First-principles data

Crystal, Symmetry, System, Method, Remark, Result, expt.
Sn3MoSe4Te4, P3m1, -, DFT (PBE), -, computed band-gap energy 0.00 eV, -
As2Te3, C2/m, +0.8% uniaxial strain along [100], PBE+D3(BJ), -, computed band-gap energy 0.22 eV, "unstrained As2Te3 (monoclinic, C2/m): band gap 1.0 eV (0 K)"
PtLiF6, R-3, -0.75% biaxial strain in the (0001) plane, DFT (PBE), -, computed band-gap energy 0.00 eV, -
ZnCd3SSe3, Cm, -, HSE06@PBE, -, computed band-gap energy 1.55 eV, -
YFeO3, Pm-3m, -, DFT (PBE), -, bulk modulus B0 162 GPa, -
Nb2PbBaO6, P4/mmm, -, LDA+U, -, density of states within about 0.2 eV of the Fermi energy 0.293 states/eV per atom, -
hcp Y, P63/mmc, -, PET-OMAD-S (machine-learned potential), -, average volume per atom 31.3 Å³ per atom, volume 33.01 Å³/atom (diffraction)
PdPt3, Pm-3m, -, DFT-LDA, -, formation energy per atom -0.03 eV per atom, -
AlRu8Ta3, R3m, -, PET-OMat-S (machine-learned potential), -, formation energy per atom -0.01 eV per atom, -
BiPb2ScO6, Fm-3m, -, HSEsol, -, computed band-gap energy 3.26 eV, -
Hf2S3Te, Ima2, -, MACE-MPA-0 (machine-learned potential), -, bulk modulus B0 36 GPa, -
Zn4CoEu, Pmma, -, PBE+U, -, average volume per atom 18.2 Å³ per atom, -
BNbO4, I41/amd, +3% shear strain between [110] and [001], DFT (PBE), -, orientationally averaged effective hole mass (harmonic average) 1.901 mₑ; strain energy 3.693 meV per atom; shear stress 4.342 GPa, -
TiO2, P3221, "+1.5% biaxial strain in the (0001) plane, other dimensions held", DFT (PBEsol), doubtful, effective mass of electrons 1.14 mₑ, "unstrained TiO2 (anatase, I41/amd): electron mass 1 m_e (single crystal)"
CdCa5O6, Cm, -0.75% uniaxial strain along [100], PET-OMAD-S (machine-learned potential), -, average volume per atom 15.8 Å³ per atom, -
CsCaBr3, P63/mmc, -, DFT (PBEsol), -, "orientationally averaged electronic relative permittivity εr,∞ 3.054; n_avg (long-wavelength limit, mean over directions) 1.748; signed birefringence (nε − nω) 0.016", -
PtCuSn2, Pnnm, +3% biaxial strain in the (001) plane, optB86b-vdW, -, density of states within about 0.2 eV of the Fermi energy 0.386 states/eV per atom, -
orthorhombic NiSi, Pnma, -0.8% biaxial strain in the (001) plane, DFT-LDA, "doubtful: the k-mesh, or the interpolation on it, may be too coarse", density of states within about 0.2 eV of the Fermi energy 0.263 states/eV per atom, -
WSe2, -, "isolated sheet, +0.5% biaxial strain in its plane", GFN1-xTB (tight binding), without LO-TO splitting, top zone-centre optical mode 308 1/cm, -
NaH2AlCO5, Imma, -2% uniaxial strain along [001], PET-OMat-S (machine-learned potential), -, average volume per atom 10.1 Å³ per atom, unstrained NaH2AlCO5 (Imma): volume 9.84 Å³/atom (diffraction)
ordered Al0.25Ga0.75N, Pmm2, -, DFT-LDA, -, average volume per atom 12.4 Å³ per atom, -
ordered In0.5Ga0.5N, P3m1, -0.75% biaxial strain in the (0001) plane, DFT-LDA, -, computed band-gap energy 0.44 eV, "In0.5Ga0.5N (alloy, wurtzite, P63mc): band gap 1.75 eV (film, 295 K, optical absorption)"
Pb2SiSe4, P21/c, -0.75% biaxial strain in the (001) plane, DFT (PBEsol), -, effective mass of electrons 0.50 mₑ, -
Ga4Te2SeS, Pm, -, MACE-MPA-0+D3(BJ) (machine-learned potential), without LO-TO splitting, top zone-centre optical mode 281 1/cm, -
PdCo, R-3m, -, DFT (PBE), -, magnetic moment 1.07 μ_B/atom, "PdCo (alloy, Fm-3m): saturation moment per atom 1.165 μB (magnetic induction)"
WS2, P63/mmc, +4.5% uniaxial strain along [1-100], PBE+D3(BJ), -, unit-cell parameter a 3.254 Å; unit cell dimension c 12.06 Å; D_calc 7.652 g/cc; average nearest-neighbor distance 2.407 Å; min. W–1NN distance 2.407 Å; distance from W to its farthest first-shell neighbor 2.444 Å, "unstrained WS2 (2H, P63/mmc): a = 3.153, c = 12.323 Å; unstrained WS2 (C7, P63/mmc): density 7.5 g/cm³"
Sn2Fe6Dy3, Im-3m, -, DFT (PBE), -, formation energy per atom -0.12 eV per atom, -
Ni8PdFe2Mn, P4mm, -, DFT (r2SCAN), doubtful: it includes the strain energy of another functional's geometry, formation energy per atom -0.15 eV per atom, -
VBC, P-6m2, +2.4% biaxial strain in the (11-20) plane, DFT-LDA, -, average volume per atom 7.5 Å³ per atom, -
VTaCN, P31m, +1.5% uniaxial strain along [11-20], DFT (r2SCAN), -, unit cell dimension c 5.503 Å; D_calc 10.53 g/cc; average nearest-neighbor distance 2.141 Å; min. V–1NN distance 2.109 Å; distance from V to its farthest first-shell neighbor 2.162 Å; avg. transverse strain εT -0.308 %, -
ordered AlAs0.875Sb0.125, Pm, +2% biaxial strain in the (001) plane, HSE06@PBE, -, computed smallest direct gap 1.877 eV, -
Cu2Ni, Fm-3m, -, DFT (PBEsol), -, lowest Γ-point phonon frequency excluding acoustic modes (imaginary reported as negative) 187.4 1/cm, -